1. CuNbO<sub>3</sub> (R3c, #161): r2SCAN meta-GGA volume 11 Å³/atom; vs experiment: CuNbO3 (C2/m): volume = 13.54 Å³/atom (diffraction)
2. GeSi5 (Pmma), at 3 GPa: SevenNet-0 (machine-learned potential) volume 20 Å³/atom
3. Pr<sub>7</sub>Fe<sub>4</sub>InGe<sub>12</sub> (P4/m, #83): DFT (PBE) volume 21 Å³/atom
4. In<sub>2</sub>SeS (P-6m2, #187): PBE+D3(BJ) volume 28 Å³/atom
5. BiTaCl<sub>8</sub> (P2, #3): PET-OMat-S+D3(BJ) (machine-learned potential) volume 29 Å³/atom
6. L10 iron palladium (P4/mmm, #123), at 1.5 GPa: EAM (force field) volume 13 Å³/atom
7. MoO<sub>3</sub> (molybdic anhydride) (Ama2, #40): PBE+D3(BJ) volume 15 Å³/atom; vs experiment: MoO3 (Pnma): volume = 12.68 Å³/atom (diffraction)
8. InBiS<sub>2</sub> (P3m1, #156), at 6 GPa: DFT-LDA volume 24 Å³/atom
9. Ba<sub>2</sub>SnTiO<sub>6</sub> (Fm-3m, #225), +2% uniaxial strain along [001]: MACE-MPA-0 (machine-learned potential) volume 14 Å³/atom
10. In<sub>2</sub>Ga<sub>2</sub>SSe<sub>3</sub> (R3m, #160), -0.8% biaxial strain in the (0001) plane: PET-OMAD-S+D3(BJ) (machine-learned potential) volume 24 Å³/atom
11. Ge<sub>3</sub>Sb<sub>4</sub> (P6<sub>3</sub>/m, #176): r2SCAN meta-GGA volume 34 Å³/atom
12. SnSi<sub>5</sub>Ge<sub>5</sub>C (Pm, #6), -2% uniaxial strain along [100]: r2SCAN meta-GGA volume 20 Å³/atom
13. Li<sub>2</sub>TaNbO<sub>6</sub> (R3, #146), +3% biaxial strain in the (0001) plane: PET-MAD-S 1.6 (machine-learned potential) volume 12 Å³/atom
14. tetragonal tungsten silicide (I4/mmm, #139), -2.4% biaxial strain in the (001) plane: LAK volume 13 Å³/atom; vs experiment: unstrained WSi2 (I4/mmm): volume = 13.48 Å³/atom (diffraction)
15. TaWC<sub>2</sub> (P4/mmm, #123): SCAN volume 11 Å³/atom
16. brookite TiO2 (Pbca), +2.4% biaxial strain in the (001) plane: rigid-ion Morse (force field) volume 11 Å³/atom; vs experiment: unstrained TiO2 (Pbca): volume = 10.72 Å³/atom (diffraction)
17. RhCo<sub>3</sub>Si<sub>4</sub> (R3, #146), +1.6% biaxial strain in the (0001) plane: DFT (PBE) volume 12 Å³/atom
18. CoCu<sub>2</sub>Al (Immm, #71), -0.75% biaxial strain in the (001) plane: DFT (PBEsol) volume 11 Å³/atom
19. SiC (carborundum) (Imm2, #44): GFN1-xTB (tight binding) volume 12 Å³/atom; vs experiment: SiC (R3m): volume = 10.36 Å³/atom (diffraction)
20. AlAgCu (Imma): DFT (PBEsol) volume 15 Å³/atom
21. L21 CrMn2Al (Fm-3m): MACE-MPA-0 (machine-learned potential) volume 12 Å³/atom
22. AuCu<sub>5</sub>Sn<sub>6</sub> (C2/m, #12), +1% uniaxial strain along [100]: DFT (PBE) volume 20 Å³/atom
23. Cd<sub>2</sub>ReC<sub>2</sub> (Imm2, #44): PET-OMat-S (machine-learned potential) volume 19 Å³/atom
24. beta′-AgCd: DFT (PBEsol) volume 18 Å³/atom; vs experiment: volume = 18.46 Å³/atom (diffraction)
25. γ-H<sub>2</sub>CdO<sub>2</sub>, -1% uniaxial strain along [100]: DFT-LDA volume 9 Å³/atom; vs experiment: unstrained H2CdO2 (Cm): volume = 9.85 Å³/atom (diffraction)
26. Rb<sub>2</sub>K<sub>4</sub>Co<sub>2</sub>O<sub>5</sub> (P4<sub>2</sub>/mnm, #136): PBE+U volume 21 Å³/atom
27. rutile hafnium(IV) oxide: DFT (PBE) volume 13 Å³/atom; vs experiment: HfO2 (P21/c): volume = 11.53 Å³/atom (diffraction)
28. Ti<sub>3</sub>Nb<sub>3</sub>Al<sub>2</sub>C<sub>4</sub> (P-3m1, #164), +2% biaxial strain in the (0001) plane: r2SCAN meta-GGA volume 13 Å³/atom
29. B<sub>2</sub>NSb (R3m, #160): PET-MAD-S 1.6 (machine-learned potential) volume 12 Å³/atom
30. B1 mercury(II) telluride: DFT (PBEsol) volume 27 Å³/atom; vs experiment: HgTe (F-43m): volume = 33.70 Å³/atom (diffraction)
31. Mg<sub>2</sub>AsCl (R3m, #160), +1.5% uniaxial strain along [0001]: DFT (PBE) volume 28 Å³/atom
32. Cs<sub>2</sub>Pb<sub>2</sub>Cl<sub>3</sub>Br<sub>3</sub> (Pmmm, #47): SevenNet-0 (machine-learned potential) volume 41 Å³/atom